Simulation summary

According to r²SCAN, ScYSi2O7 (space group C2) (remark: doubtful: it includes the strain energy of another functional's geometry) has an energy of formation of -3.5 eV/atom.
According to rVV10+U, Hf3SnO8 (space group I-42m) has a hole mass (harmonic mean over directions) of 1.606 m_e.
According to PET-OMat-S (machine-learned potential), Hg8SSe4Te3 (space group P3m1) (remark: without LO-TO splitting) has a top optical phonon of 230 cm-1.
According to r²SCAN, Zn4SSe2Te (space group Cm) has a hole mass (harmonic mean over directions) of 0.304 m_e.
According to PW91, cubic MoC (space group Fm-3m) (on the lattice of NbC) (remark: without LO-TO splitting) has a top optical phonon of 261 cm-1.
At the GGA-PBE level, ordered InP0.5As0.5 (space group P-4m2) (+3% uniaxial strain along [100]) (remark: doubtful: the gap is so narrow that the bands may be crossed or inverted) shows a computed smallest direct gap of 0.036 eV.
According to GGA-PBEsol, 24R-SiC (-3% biaxial strain in the (0001) plane) has a volume of 10 Å³/atom. Experimentally, unstrained SiC (24-layer polytype, R3m) has a volume of 10.37 Å³/atom (diffraction).
According to GGA-PBE, FeBC (space group P63mc) has a lattice constant a of 2.722 Å, a lattice constant c of 7.486 Å, a density of 5.438 g/cm³, a mean distance to the nearest neighbour of 1.747 Å, a shortest distance from Fe to its first shell of neighbours of 2.025 Å and a longest distance from Fe to its first shell of neighbours of 2.328 Å.
At the GGA-PBEsol level, ordered Sn0.1Ge0.2Si0.7 (space group R3m) shows a volume of 22 Å³/atom.
According to SCAN, NiFe3N (space group Pm-3m) (at 3 GPa) has a density of states at the Fermi level of 0.683 states/eV per atom, a spin polarisation near the Fermi level of -71.71 % and a largest spin moment on one atom of 2.619 μB.
At the PBE+D3(BJ) level, HfSTe (space group P63mc) shows a volume of 25 Å³/atom.
According to LAK, Mg2Sb2O7 (space group C2/m) has a mean electron mass of 0.36 m_e.
According to GGA-PBEsol, ordered Ge0.25Si0.75 (space group R3m) has a bulk modulus of 84 GPa.
At the GGA-PBEsol level, Ni3Au (space group Pm-3m) shows a density of states within about 0.2 eV of the Fermi level of 1.687 states/eV per atom, a mean Fermi velocity of 2.185 10⁵ m/s, a spin polarisation near the Fermi level of -77.20 %, a shear modulus (Hill average) of 79.76 GPa, a Young's modulus (Hill average) of 212.3 GPa and an elastic constant C11 of 274.4 GPa.
According to GGA-PBEsol, Pt2Si (space group P63/mmc) (at 20 GPa) has a density of states within about 0.2 eV of the Fermi level of 0.458 states/eV per atom.
At the GW (G₀W₀@PBE) level, Al4PAs3 (space group P-43m) (+2% uniaxial strain along [001]) shows a computed band gap of 1.8 eV.
At the GGA-PBE level, GaInPSb (space group P3m1) (-2% biaxial strain in the (0001) plane) shows a volume of 27 Å³/atom.
At the DFT-LDA level, Sb3Ga2P4As (space group R3m) shows a density of states within about 0.2 eV of the Fermi level of 0.185 states/eV per atom.
At the Stillinger-Weber (force field) level, ordered HgS0.5Se0.5 (space group P3m1) shows an elastic constant C44 of 19.16 GPa, a Poisson's ratio (Hill average) of 0.340, a longitudinal speed of sound in a polycrystal of 3.313 km/s, a transverse speed of sound in a polycrystal of 1.631 km/s and an elastic Debye temperature of 182.7 K.
At the SevenNet-0 (machine-learned potential) level, PdPtSi2 (space group Pmn21) (-3% biaxial strain in the (001) plane) shows a volume of 15 Å³/atom.
At the GGA-PBEsol level, CuW2 (space group Fm-3m) shows an energy of formation of 1.1 eV/atom.
According to WC, Sn2Cu3Ni3 (space group Pm) has a density of states within about 0.2 eV of the Fermi level of 0.480 states/eV per atom.
At the GGA-PBEsol level, CaLi9Co2 (space group P6/mmm) shows a density of states within about 0.4 eV of the Fermi level of 0.741 states/eV per atom, a spin polarisation near the Fermi level of -37.61 % and a largest spin moment on one atom of 1.322 μB.
According to GGA-PBE, Zn2SiO4 (space group I4/mmm) has a volume of 10 Å³/atom. When Zn2SiO4 (R-3) is measured, the volume is 12.52 Å³/atom (diffraction).
According to GGA-PBEsol, TlLaMg (space group P-62m) (+1.6% uniaxial strain along [11-20]) has a volume of 28 Å³/atom. Experimentally, unstrained TlLaMg (P-62m) has a volume of 28.07 Å³/atom (diffraction).
At the PET-MAD-S 1.6 (machine-learned potential) level, ordered W0.8Mo0.2N (space group P-6m2) shows a lowest optical phonon at the zone centre (negative if imaginary) of 49.32 cm⁻¹.
According to GGA-PBEsol, PtNi2Co (space group P2/m) has a computed band gap of 0.0 eV.
At the rigid-ion Morse (force field) level, ordered Ge0.5Si0.5O2 (space group Cmmm) (remark: without LO-TO splitting) shows a top optical phonon of 1003 cm-1.
At the HSE06@PBE level, GaAlAsSb (space group P3m1) (-1% biaxial strain in the (0001) plane) shows a computed band gap of 1.0 eV.
At the WC level, In2CdSe2Te2 (space group C2) shows a hole mass (harmonic mean over directions) of 0.174 m_e.
According to GGA-PBE, GaInO3 (space group Cm) (+3.6% biaxial strain in the (001) plane) (remark: doubtful) has a hole mass (harmonic mean over directions) of 0.644 m_e.
According to GGA-PBE, Mo2VWO8 (space group Pmmm) has a net moment of 0.1 μB/atom.